Calculated properties

1. SnSiO4 (#14), (010)-oriented surface, 9.1 Å film: HSE06@PBE computed band gap 3.73 eV
2. CsAuBr3 perovskite (#139), (100)-oriented surface, 15.9 Å film: revTPSS computed band gap 1.15 eV [experimental value: bulk CsAuBr3 (I4/mmm): band gap = 1.6 eV (optical measurement)]
3. D022-TiGa3: DFT (LDA) density of states within about 0.2 eV of the Fermi level 0.359 states/eV per atom, mean Fermi velocity 5.516 10⁵ m/s
4. Ti2HgSn (Pmmm): DFT (r2SCAN) density of states within about 0.4 eV of the Fermi level 0.750 states/eV per atom
5. tetragonal SrTiO3: DFT (LDA) shear modulus (Hill average) 104.8 GPa, Young's modulus (Hill average) 267.2 GPa, elastic constant C11 346.5 GPa, elastic constant C12 101.6 GPa, elastic constant C13 127.5 GPa, elastic constant C33 378.2 GPa [experimental value: SrTiO3 (Pm-3m): shear modulus = 116.8 GPa, Young's modulus = 285 GPa]
6. alpha2-Ti3Ga, neutral Ti vacancy defect (v_{Ti}), 24-atom cell, Ti-rich: PET-OMat-S (machine-learned potential) formation energy 1.73 eV
7. CuSe2 (#58), (110)-oriented surface, 7.9 Å film: DFT (r2SCAN) density of states within about 0.2 eV of the Fermi level 0.488 states/eV per atom
8. chalcopyrite ZnSnP2, (110)-oriented surface, 4.0 Å film: HSE06@PBE ionization potential 5.83 eV [experimental value: ZnSnP2 (I-42d): ionisation energy = 5.2 eV]
9. SnSi4Ge5 (#8), neutral Si vacancy defect (v_{Si}) (site 2 of 2), 30-atom cell, from the pure elements: DFT-PBEsol (remark: doubtful) formation energy 2.28 eV
10. AgCuGeSe3 (Cm), (010) surface, 6.2 Å film: MACE-MPA-0 (machine-learned potential) surface energy 0.27 J/m²
11. Hf4PdCd (C2/m): PET-MAD-S 1.6 (machine-learned potential) volume 20.4 Å³ per atom
12. SnGeSi4O12 (#5): DFT-PBEsol volume 13.6 Å³ per atom